DFT results

AlZnNi4Hf2 (P-3m1) by r2SCAN meta-GGA => average volume per atom 14.1 Å³ per atom
TaCs2Cl4I2 (I4/mmm) by GGA-PBEsol => average volume per atom 33.9 Å³ per atom
GaZn2PN4 (Pmn21) by GGA-PBEsol => average volume per atom 10.6 Å³ per atom
Si5CGe4 (I-4) by GGA-PBEsol => average volume per atom 18.4 Å³ per atom
MgNi4As2 (P42/mnm) by SevenNet-l3i5 (machine-learned potential) => average volume per atom 13.6 Å³ per atom
Ca2BN2Cl (Pnma) by PET-OMat-S (machine-learned potential) => average volume per atom 17.3 Å³ per atom; vs observed: volume 16.94 Å³/atom (diffraction)
SrRbCl3 (Pnma) by r2SCAN meta-GGA => average volume per atom 33.5 Å³ per atom
InPbCsCl6 (P312) by SevenNet-l3i5 (machine-learned potential) => average volume per atom 38.5 Å³ per atom
NiFe5Mn (I4mm) by MACE-MPA-0 (machine-learned potential) => average volume per atom 11.4 Å³ per atom
CoCu2Ba2O2SeS (Cmmm) by PET-OMat-S (machine-learned potential) (remark: doubtful: it relaxed to a cell whose proportions differ from the given one's by over 8%) => average volume per atom 18.3 Å³ per atom
NiRuSc2 (Fm-3m) by PET-OMat-S (machine-learned potential) => average volume per atom 16.2 Å³ per atom
Cu2SrBaO3 (P-1) by HSE06 hybrid DFT => average volume per atom 20.0 Å³ per atom
GaAlTeSe4 (I-4) by HSE06 hybrid DFT => average volume per atom 27.0 Å³ per atom
PbSb2O6-type calcium metaantimonate by HSE06 hybrid DFT => average volume per atom 13.5 Å³ per atom; vs observed: volume 13.27 Å³/atom (294 K, diffraction)
magnesium aluminate (Cmcm) by GGA-PBEsol => average volume per atom 8.6 Å³ per atom; vs observed: MgAl2O4 (Fd-3m): volume 9.87 Å³/atom (diffraction)
SnGe3 (R3m) by GGA-PBEsol => average volume per atom 25.8 Å³ per atom
In2CuLa (Cmcm) by GGA-PBEsol => average volume per atom 22.7 Å³ per atom
Ga2Mg4Sr (Cmmm) by PET-OMAD-S (machine-learned potential) => average volume per atom 23.4 Å³ per atom
SiSn (P4322) by MACE-MPA-0 (machine-learned potential) => average volume per atom 27.4 Å³ per atom
LaPd4Ge2 (P42/mnm) by PET-OMat-S (machine-learned potential) => average volume per atom 18.1 Å³ per atom
LaPt2Zn2 (I4/mmm) by GGA-PBEsol => average volume per atom 18.9 Å³ per atom
Ga3Al3In2Te4S4 (Cm) by PET-OMAD-S+D3(BJ) (machine-learned potential) => average volume per atom 24.8 Å³ per atom
L21 GaCo2Ta by PET-OMat-S (machine-learned potential) => average volume per atom 13.2 Å³ per atom; vs observed: volume 12.99 Å³/atom (diffraction)
TaOI2 (C2/m) by PET-MAD-S 1.6+D3(BJ) (machine-learned potential) => average volume per atom 26.6 Å³ per atom; vs observed: volume 26.61 Å³/atom (293 K, diffraction)
Fr4Pd2SbAs (Amm2) by PET-MAD-S 1.6 (machine-learned potential) => average volume per atom 38.6 Å³ per atom
Nb4Co5NiAl2 (Amm2) by HSE06 hybrid DFT => average volume per atom 12.9 Å³ per atom
PtNi5Co10 (Immm) by GGA-PBEsol => average volume per atom 10.7 Å³ per atom
Zn2Mg2SiGeO8 (Cm) by rigid-ion Morse (force field) => average volume per atom 11.7 Å³ per atom
Nb3Te4 (P63/m) by PET-OMat-S (machine-learned potential) => average volume per atom 26.6 Å³ per atom; vs observed: volume 25.69 Å³/atom (diffraction)
InPdTi (P-62m) by SevenNet-l3i5 (machine-learned potential) => average volume per atom 17.8 Å³ per atom
Lu4Zr3TiO14 (R-3m) by r2SCAN meta-GGA => average volume per atom 12.5 Å³ per atom
SnPtCoU2 (Pmc21) by GGA-PBEsol => average volume per atom 19.1 Å³ per atom